Simulation summary

| compound | symmetry | system | method | enthalpy of formation [eV/atom] | lab value |
|---|---|---|---|---|---|
| YZrMn4Ge4 | P4/mmm | - | r²SCAN | -0.48 | - |
| Mn7InN2 | P4/mmm | - | r2SCAN+rVV10 | -0.36 | - |
| TbAl | Cmcm | spin polarization neglected | r²SCAN | -0.44 | - |
| ordered Mg2Ge0.5Si0.5 | R-3m | - | r2SCAN+rVV10 | -0.28 | - |
| La5RhSb2 | Pnma | - | r2SCAN+rVV10 | -1.04 | - |
| LiZnBO3 | Cc | - | HSE06 | -2.16 | - |
| Zr2Ir6B | Fm-3m | - | r²SCAN | -0.89 | - |
| Sr2Ge | Fm-3m | - | r²SCAN | -0.64 | - |
| Y4Si3 | I-43d | - | revTPSS | -0.83 | - |
| Ba2ThO4 | Pbca | - | r²SCAN | -3.37 | - |
| tantalum iridium telluride (TaIrTe4) | P2/m | - | r2SCAN+rVV10 | -0.24 | - |
| ordered BiGa2Se0.125S3.875 | P1 | - | r2SCANh | -0.73 | - |
| La5CuBi3 | P63/mcm | - | r²SCAN | -0.89 | - |
| KBiTe2 | R-3m | - | r²SCAN | -0.74 | - |
| Mg5Pd2 | P63/mmc | - | r²SCAN | -0.47 | formation enthalpy -328 kJ/mol (Mg5Pd2 intermetallic, 298 K, solution calorimetry in liquid Al) |
| Be8MnAl7Si8N24 | P1 | - | r²SCAN | -1.37 | - |
| Cu2GaTe3 | Cc | - | r2SCAN+rVV10 | -0.24 | - |
| ordered In0.5Al0.5O | R-3m | - | r²SCAN | -2.39 | - |
| Sc3AsTe2 | R-3m | - | r²SCAN | -1.47 | - |
| TiPtZn2 | Fm-3m | - | LDA | -0.52 | - |
| bismuthyl nitrate (BiO(NO3)) | Aem2 | - | r2SCAN+D4 | -0.75 | - |
| LuMn2Ga2C | P4/mmm | - | r²SCAN | -0.36 | - |
| CNSF5 | Pnma | - | r2SCAN+rVV10 | -1.12 | - |
| Ba2BiSb2 | Immm | - | r2SCAN+rVV10 | -1.02 | - |